Calculated properties

We ran PET-OMat-S (machine-learned potential) on Sc6Co3NiZn2 (No. 107) and found that its incompressibility is 93 GPa.
We ran HSE06 on ordered MgBe2S1.5Se1.5 (No. 156) and found that its m_e* is 0.66 m_0.
We ran r2SCAN on ZnAl2GeN4 (No. 121) and found that its lattice parameter along the a axis is 4.462 angstrom, its c is 8.725 angstrom, its mass density is 4.742 g/cm³ and its average nearest-neighbour interatomic distance is 1.891 angstrom.
Experimentally, Ca2SiO4 (P21/c) has a volume of 12.38 Å³/atom (diffraction). When Ca2SiO4 (Fddd) is calculated with PBE0+SOC, the mean atomic volume is 13 Å3/atom.
When Ni2CuAg5 (No. 10) is calculated with r2SCAN, the ΔE_f is 0.2 eV atom⁻¹.
We ran PBEsol on PdNiO2 (No. 166) (+1% biaxial strain parallel to (0001), zero out-of-plane strain) and found that its lowest zone-centre optic mode frequency (negative when imaginary) is 147.8 cm⁻¹.
When thallium hexachloroplatinate (No. 225) is calculated with MS2, the calculated E_g is 1.9 eV.
We ran HSE06+D3(BJ) on selenium disulfide (No. 5) (under uniaxial strain of +1.5% in the [010] direction, other dimensions fixed) and found that its calculated min. direct gap is 2.828 eV.
We ran r2SCAN on RbBaAgVSe4 (I-4) and found that its DOS within ~0.2 eV of E_F is 0.294 states/eV per atom, its degree of spin polarisation around E_F is 99.91 % and its largest local magnetic moment (spin contribution) is 1.139 μ_B.
We ran r2SCAN on Fe3GaPb2 (P6/mmm) and found that its mass density is 9.709 g/cm³, its average nearest-neighbour interatomic distance is 2.674 angstrom, its lattice parameter along the a axis is 5.222 angstrom, its c is 4.720 angstrom and its Pb-site bond length averaged over the 9 nearest neighbours is 2.872 angstrom.
Experiment gives SrTiO3 (perovskite, Pm-3m) a formation enthalpy of -397 kcal/mol (298 K). We ran r²SCAN+D3(BJ) on STO (No. 161) and found that its ΔE_f is -3.5 eV atom⁻¹.
When Ti3Ru2Zn (No. 123) is calculated with PBEsol, the incompressibility is 187 GPa.